{"formula": "ordered NaSn0.5Ge0.5I1.5Br1.5 (100)", "sg": "P2_1/m", "xc": "r2SCAN+rVV10", "surface energy per unit area [J m-2]": 0.21}
{"formula": "La7Mg2N8", "sg": "R-3m", "xc": "r2SCAN meta-GGA", "density [g/cc]": 6.26, "formation energy ΔEcp relative to the most competing phases [meV/atom]": 181, "crystal binding energy relative to isolated atoms [eV atom⁻¹]": 5.29, "D(EF) [per eV per atom]": 0.14}
{"formula": "Cd4AsP3", "sg": "P21", "case": "temperature: 600, bands: hse06, carriers: holes, doping: 19", "xc": "strained cells' levels (r2SCAN, without spin-orbit coupling)", "DP constant for holes [eV]": 1.2}
{"formula": "Tl2Sr2O5", "sg": "Cmc21", "case": "(130) surface", "xc": "r2SCAN meta-GGA", "E_vac − E_VBM [eV]": 4.50}
{"formula": "(NO2)NbF6", "sg": "Cmmm", "xc": "HSE06 hybrid DFT", "theoretical band-gap energy [eV]": 6.04}
{"formula": "ordered Cs2CdGe0.5Si0.5Te4 (021)", "sg": "Cc", "xc": "r2SCAN+rVV10", "remark": "perhaps lowered by a distortion", "surface energy per unit area [J m-2]": 0.31}
{"formula": "TiNb2O6", "sg": "P4_2/mnm", "xc": "HSE06 hybrid DFT", "theoretical band-gap energy [eV]": 0.63}
{"formula": "Pb8Ti8O23", "sg": "Pm", "xc": "r2SCAN+U", "MFP above which phonons contribute half of κL at 300 K from the Boltzmann transport equation with r²SCAN+U [nm]": 11.1, "four-phonon contribution to the total scattering rate of heat-carrying phonons at 300 K (BTE, r2SCAN+U) [%]": 12.7}
{"formula": "Na4Ca2N", "sg": "P-3m1", "xc": "r2SCAN meta-GGA", "electrical resistivity of a square nanowire 8 nm wide at 300 K (r2SCAN) [uOhm cm]": 14.5}
{"formula": "ordered BeSiAs1.5P0.5", "sg": "C2", "xc": "HSE06 hybrid DFT", "theoretical band-gap energy [eV]": 1.60}
{"formula": "ordered InSb0.75P0.25 (122)", "sg": "Pmm2", "xc": "r2SCAN+rVV10", "surface energy per unit area [J m-2]": 0.58}
{"formula": "PaGe", "sg": "Fm-3m", "xc": "r2SCAN, intrinsic part, bands filled at 300 K", "intrinsic spin Hall conductivity calculated with r²SCAN [ħ/e S/cm]": -226, "unconventional spin Hall conductivity (r²SCAN, spin polarisation along the spin flow) [ħ/e S/cm]": 0}
{"formula": "Li3O2", "sg": "P6_3/mmc", "case": "element: O", "xc": "harmonic phonons in HSE06 (as a correction to r2SCAN's, with PBEsol's Born charges)", "lowest HSE06 optical phonon frequency at Γ (negative if imaginary) [1/cm]": 64, "maximum HSE06 phonon frequency at Γ (no NAC) [1/cm]": 603, "lowest phonon frequency at cell-doubling wavevectors (HSE06, negative if imaginary) [1/cm]": 44, "highest HSE06 phonon frequency [1/cm]": 687, "first moment of the normalized HSE06 phonon DOS [1/cm]": 388, "upper edge divided by lower edge of the lowest-frequency gap in the HSE06 phonon spectrum (set to 1 without a gap)": 1}
{"formula": "MnGe3O8", "sg": "Immm", "case": "temperature: 300", "xc": "r2SCAN meta-GGA", "Γ_4ph/Γ_total of heat-carrying phonons at 300 K (r2SCAN, BTE) [%]": 2.6, "mean free path above which phonons carry half of the heat at 300 K (Boltzmann transport, r²SCAN) [nm]": 76.4}
{"formula": "BaLaGaO4", "sg": "P2_12_12_1", "xc": "r2SCAN meta-GGA", "formation energy [eV atom⁻¹]": -2.99}
{"formula": "calcium ferrite-type CaAl2O4", "sg": "Pnma", "xc": "harmonic phonons in HSE06 (as a correction to r2SCAN's)", "lowest HSE06 optical phonon frequency at Γ (negative if imaginary) [1/cm]": 146, "maximum HSE06 phonon frequency at Γ (no NAC) [1/cm]": 800, "lowest phonon frequency at cell-doubling wavevectors (HSE06, negative if imaginary) [1/cm]": 91, "HSE06 most negative phonon frequency (0 if no imaginary modes) [1/cm]": 0, "highest HSE06 phonon frequency [1/cm]": 813, "first moment of the normalized HSE06 phonon DOS [1/cm]": 441}
{"formula": "K4Sr28Sn11Bi28", "sg": "P222", "xc": "r2SCAN+rVV10", "lattice thermal conductivity along the most conductive direction at 300 K (BTE, r2SCAN) [W/(m K)]": 0.33}
{"formula": "CaCu5-type YCu5", "xc": "r2SCAN meta-GGA", "magnetic moment [μB/atom]": 0.00}
{"formula": "ordered Rb0.5K0.5BiO3", "sg": "P4/mmm", "xc": "r2SCAN meta-GGA", "root-mean-square Fermi speed ⟨v_F²⟩^(1/2) [10⁵ m/s]": 2.68, "a-axis plasma frequency [eV]": 2.50, "plasma frequency for light polarized along b [eV]": 2.50, "ωp (E ∥ c) [eV]": 2.49}
{"formula": "Cd2Se3S", "sg": "P21", "case": "(100) surface", "xc": "r2SCAN+rVV10", "surface energy per unit area [J m-2]": 0.45}
{"formula": "Y2Tc3Rh", "sg": "P6_3/mmc", "xc": "DFT (PBEsol)", "V/N [Å³/atom]": 17.7}
{"formula": "Zr3NbN2 (131)", "sg": "Amm2", "xc": "DFT (PBEsol)", "surface energy per unit area [J m-2]": 2.41}
{"formula": "HfGeBr6", "sg": "R3", "xc": "r2SCAN meta-GGA", "compression modulus [GPa]": 10}
{"formula": "Zr3GeO8", "sg": "I-42m", "xc": "HSE06 hybrid DFT", "theoretical direct band gap [eV]": 5.93}
{"formula": "BN", "sg": "P-6m2", "measured": "optical gap = 6.04 eV (deep-UV cryogenic micro-photoluminescence of the exciton)", "xc": "HSE06 hybrid DFT", "theoretical band-gap energy [eV]": 5.72}
{"formula": "VMoO5F", "sg": "Pc", "xc": "r2SCAN meta-GGA", "formation energy [eV atom⁻¹]": -2.33}
{"formula": "GaSiAsSe", "sg": "R3m", "case": "carriers: holes", "xc": "full matrix elements in PBEsol, on HSE06's bands", "hole mobility calculated with full matrix elements [cm2/V·s]": 320}
{"formula": "ScSnS3", "sg": "R-3", "xc": "r2SCAN meta-GGA", "compression modulus [GPa]": 46}
{"formula": "Ga4Hf3Ge2O16", "sg": "C2/m", "xc": "HSE06 hybrid DFT", "theoretical direct band gap [eV]": 4.46, "bandgap calculated with spin–orbit coupling (SOC) [eV]": 4.46}
{"formula": "WO3 (100)", "sg": "P2_1/c", "xc": "r2SCAN meta-GGA", "remark": "perhaps lowered by a distortion", "surface energy per unit area [J m-2]": 0.64}
{"formula": "triclinic BiNiO3", "xc": "r2SCAN+U", "formation energy [eV atom⁻¹]": -1.19}
{"formula": "LiCuS2", "sg": "Pnnm", "xc": "r2SCAN meta-GGA", "compression modulus [GPa]": 44}